Calculated properties

Calculations on a (110) slab of Au₃CuIn₂ (≈8 Å thick, In → Sn substitution at the outermost In sites) with r2SCAN+SOC yield a work function Φ of 4.5 eV.
Calculations on a (11-20) slab of bismuth (Bi) (≈9 Å thick, Bi → Sn substitution at the outermost Bi sites) with PBEsol yield a work function Φ of 4.3 eV.
With PBEsol, we obtain for a (100) slab of MnP-type platinum silicide (8.4 Å thick film) a work function Φ of 5.0 eV. In the lab, PtSi (Pnma) shows a work function of 5.4 eV (300 K).
Calculations on bromine substituting for selenium (BrSe) in a sheet of TiSSe (25% Br doping) with PBEsol (remark: doubtful) yield a work function Φ of 5.0 eV.
With PBEsol, we obtain for a (101) slab of tetragonal CsFe₂As₂ in I4/mmm (10.8 Å thick film) a work function Φ of 3.8 eV. In experiments on CsFe2As2 (122-type iron arsenide, I4/mmm), the work function is 1.3 eV ((001) face, photoemission spectroscopy).
With PBE, we obtain for a (100) slab of tetragonal CaCO in I4mm (7.2 Å thick film) a work function Φ of 2.7 eV.
Calculations on the (110) surface of Fe2PtCo in Pmmm (6.3 Å film) with rSCAN yield a work function Φ of 5.0 eV.
Calculations on a (100) slab of monoclinic Nb₄V₂C₃N₃ in C2/m (9.1 Å thick film) with PBEsol yield a work function Φ of 3.9 eV.
Calculations on a (001) slab of CrB-type calcium monosilicide (5.8 Å thick film) with PBEsol yield a work function Φ of 3.5 eV.
With PBE, we obtain for the (100) surface of tetragonal CsO2 in I4/mmm (6.7 Å film) a work function Φ of 3.7 eV.
With LDA, we obtain for a (10-10) slab of hexagonal GaSn in P6₃/mmc (11.5 Å thick film) a work function Φ of 4.2 eV.
With r²SCAN, we obtain for the (010) surface of MoP2 in Cmc21 (16.7 Å film) a work function Φ of 4.8 eV.
With PBEsol, we obtain for a (001) slab of tetragonal In₃GaBi₄ in I-42m (9.8 Å thick film) a work function Φ of 4.4 eV.
With PBE, we obtain for the (101) surface of NiIn2 in I4/mcm (6.3 Å film) a work function Φ of 4.2 eV.
With PW91, we obtain for a (11-20) slab of trigonal PdNiAgIn₂ in P3m1 (8.7 Å thick film) a work function Φ of 4.2 eV.
Calculations on the (010) surface of MoGeSi in Cmmm (4.0 Å film) with PBEsol yield a work function Φ of 4.5 eV.
With LDA, we obtain for a (11-20) slab of hexagonal Mo₃CrN₄ in P-6m2 (7.0 Å thick film) (remark: doubtful) a work function Φ of 4.7 eV.
Calculations on a (11-20) slab of trigonal KNaGe₇ in P3m1 (6.3 Å thick film) with LDA yield a work function Φ of 2.7 eV.
With PW91, we obtain for a (0001) slab of C40 vanadium disilicide (8.5 Å thick film) a work function Φ of 4.2 eV. Experimentally, VSi2 (P6222) has a work function of 3.2 eV (298 K).
With PBEsol, we obtain for a (001) slab of rock-salt scandium mononitride in Fm-3m (13.4 Å thick film) a work function Φ of 3.6 eV.
With rVV10, we obtain for a (001) slab of orthorhombic TiCr₂Si₆ in C222 (6.3 Å thick film) (remark: doubtful) a work function Φ of 4.5 eV.
Calculations on a (10-10) slab of NiAs-type vanadium phosphide in P6₃/mmc (10.9 Å thick film) with PBE yield a work function Φ of 4.8 eV.
With r²SCAN, we obtain for arsenic substituting for selenium (AsSe) in a sheet of tantalum diselenide (TaSe₂) (1 in every 24 substituted) a work function Φ of 5.5 eV.
With r²SCAN, we obtain for a (001) slab of cubic zirconium mononitride (4.6 Å thick film) a work function Φ of 2.5 eV. As measured, ZrN (Fm-3m) has a work function of 3.9 eV.
With rev-vdW-DF2, we obtain for a 2D sheet of trigonal HfSeTe in P3m1 (2L) a work function Φ of 5.0 eV.
With PBE+D3(BJ), we obtain for a (10-10) slab of hexagonal Si₂CGe in P6₃mc (11.8 Å thick film) a work function Φ of 5.2 eV.
Calculations on a (001) slab of C54 titanium disilicide (8.5 Å thick film) with PW91 yield a work function Φ of 3.7 eV. When TiSi2 (Fddd) is measured, the work function is 4 eV.
Calculations on a (111) film of Au (about 12 Å thick) with PBEsol yield a work function Φ of 5.3 eV.
With LDA, we obtain for a (001) slab of manganese ditelluride (MnTe₂) (≈8 Å thick, Mn → Sn substitution at the outermost Mn sites) a work function Φ of 5.3 eV.
With PBEsol, we obtain for a (110) slab of orthorhombic CuAl₄ in Immm (9.0 Å thick film) a work function Φ of 4.0 eV.
With PBE, we obtain for a (001) slab of orthorhombic cupric sulfide (CuS) in Cmcm (21.1 Å thick film) a work function Φ of 3.0 eV.
Calculations on the (0001) surface of Pt2Sn3 in P63/mmc (6.5 Å film) with LDA yield a work function Φ of 4.1 eV.